At the LDA level, YAH (yttrium monoaluminate) shows a lattice parameter along the a axis of 3.419 Å and a c-axis length of 11.232 Å. In experiments on it, a = 3.678, c = 10.52 Å (hexagonal).
According to PBEsol, β-yttrium(III) fluoride has an atomic volume of 11.8 Å3/atom. In experiments on YF3 (Pnma), the volume is 11.96 Å³/atom (diffraction).
According to r²SCAN, tetragonal pentavanadium trisilicide has an atomic volume of 12.8 Å3/atom. As measured, it has a volume of 13.21 Å³/atom (diffraction).
According to r2SCANh, Bi2CdS4 (C2/m) (using the r2SCAN-rVV10 relaxed structure) has a calculated band-gap energy of 2.10 eV.
According to r2SCAN+rVV10, TmFeO3 (thulium orthoferrite) (Pnma) (remark: 4f moments left out) has a spin magnetic moment of Fe of 3.79 μ_B.
According to G₀W₀@HSE06, chalcopyrite zinc germanium diarsenide (structure from r2SCAN relaxation) has a calculated minimum direct energy gap of 1.23 eV. Experimentally, it has a band gap of 1.15 eV (chalcopyrite, at Γ).
At the vdW-DF2 level, cubic CsPbCl3 (Pm-3m) shows a calculated band-gap energy of 2.38 eV.
At the SCAN level, inverse spinel magnesium thioindate (Imma) (remark: in the model cell's axes, which needn't be the real crystal's) shows a C11 of 133 GPa, a C12 of 38.9 GPa, a C13 of 66.1 GPa, a C33 of 101 GPa, a C44 of 43.3 GPa and a C66 of 17.8 GPa.
At the RPBE level, rock-salt europium monoselenide (Fm-3m) shows a lattice parameter along the a axis of 6.215 Å. In the lab, it shows a = 6.191 Å.
At the RPBE level, Ag5IO6 (pentasilver orthoperiodate) (R-3c) shows a lattice parameter along the a axis of 6.153 Å and a c-axis length of 33.263 Å. Experimentally, it has a = 5.937, c = 32.147 Å (diffraction).
At the LDA level, Ti3GeC2 (P63/mmc) shows a shear modulus of a randomly oriented polycrystal of 145 GPa, a tensile modulus (isotropic) of 351 GPa, a ν_iso of 0.209, a C11 of 397 GPa, a C12 of 106 GPa and a C13 of 111 GPa. When Ti3GeC2 (P63/mmc) is measured, the shear modulus is 142 GPa (300 K, ultrasonic pulse echo), the Young's modulus is 347 GPa (polycrystal, 298 K, resonant ultrasound spectroscopy) and the Poisson's ratio is 0.19 (300 K, ultrasonic pulse echo).
At the optB86b-vdW level, K2CuGa3Se6 (C2/c) shows an atomic volume of 26.3 Å3/atom. As measured, it has a volume of 26.18 Å³/atom (293 K, diffraction).
According to vdW-DF3-opt2, kagome-staircase nickel orthovanadate has a compression modulus of 140 GPa. As measured, it has a bulk modulus of 139 GPa (kagome staircase, orthorhombic, 298 K, third-order Birch-Murnaghan fit, hydrostatic data up to 7.6 GPa, synchrotron powder XRD).
According to BLYP, A15 V3Ge has a calculated band-gap energy of 0.00 eV. In experiments on it, the band gap is 0 eV (A15, a metal, no gap).
At the PBE level, half-Heusler TiPtSn shows an E_f of -0.82 eV/atom.
At the r2SCAN+U level, dioptase (CuSiO3·H2O) shows an E_f of -1.78 eV/atom. When CuSiO3·H2O (R-3) is measured, the formation enthalpy is -324.8 kcal/mol for CuSiO3(H2O) (dioptase).
According to revPBE+D3, Na2IrO3 (C2/m) has a spin magnetic moment of Ir of 0.45 μ_B. When it is measured, the ordered moment is 0.22 μB (for Ir, zigzag order, neutron diffraction).
At the B3LYP level, rock-salt KBr (Fm-3m) shows a calculated band-gap energy of 5.72 eV. Experiment gives it a band gap of 7.4 eV (rock salt, mostly low-temperature values).
According to PBE0, Bi4O3(BO3)2 (P21/c) has a lattice parameter along the a axis of 11.158 Å, a unit-cell edge length b of 6.667 Å, a c-axis length of 11.099 Å and a unit-cell angle β of 90.71 degrees.
According to an optimally tuned hybrid with spin-orbit coupling, orthorhombic indium orthovanadate (structure from r2SCAN relaxation) has a calculated band-gap energy of 5.34 eV.
At the PBE0 level, AlB2-type MnB2 (P6/mmm) shows a spin magnetic moment of Mn of 3.52 μ_B. In experiments on it, the ordered moment is 2.6 μB (powder, for Mn, neutron diffraction).
According to rVV10, Fe2B2O5 (P-1) has a lattice parameter along the a axis of 3.164 Å, a unit-cell edge length b of 6.492 Å, a c-axis length of 8.950 Å, an α of 102.74 degrees, a unit-cell angle β of 87.99 degrees and an angle between the a and b axes of 94.72 degrees. In the lab, it shows a = 3.239, b = 6.168, c = 9.387 Å (single crystal, single-crystal X-ray diffraction, on the paper's own axes).
At the r2SCAN+rVV10 level, Cs2HfF6 (caesium hexafluorohafnate) (P-3m1) shows a NAC-corrected ω_max at Γ of 586 1/cm.
According to vdW-DF3-opt2, IrSe2 (iridium(IV) selenide) (Pnma) has a calculated band-gap energy of 0.00 eV. Experiment gives it an optical gap of 1.0 eV (298 K, approximate).
According to PBE, Pb2NbO2(SeO3)2Cl (P21) has an E_f of -1.44 eV/atom.
According to BEEF-vdW, RhSi (rhodium monosilicide) (P21/c) has an E_f of -0.76 eV/atom. When RhSi (P213) is measured, the formation enthalpy is -122.17 kJ/mol.
According to PBE+D3, fluorite ceric oxide (remark: of the electrons alone, at long wavelengths) has an optical refractive index of 2.79 and a birefringence Δn of 0.000. Experimentally, it has a refractive index of 2.2 (cubic, at 5000 nm).
According to B3LYP, LaNiC2 (lanthanum nickel dicarbide) (Amm2) has an atomic volume of 14.4 Å3/atom.
At the r²SCAN level, Ba2CoWO6 (Fm-3m) shows a lattice parameter along the a axis of 8.104 Å. Experiment gives it a = 8.108 Å (diffraction).
According to SCAN, CsYZnSe3 (Cmcm) has an E_f of -1.62 eV/atom.
According to HSE06, LiH (Fm-3m) (on the r2SCAN structure) has a calculated band-gap energy of 3.97 eV.
At the vdW-DF-cx level, Heusler Mn2VAl (Fm-3m) shows a net magnetic moment μ of 0.50 μB per atom. In the lab, Mn2VAl (Fm-3m) shows a saturation moment per atom of 0.4575 μB (polycrystal, 5 K, SQUID VSM magnetisation).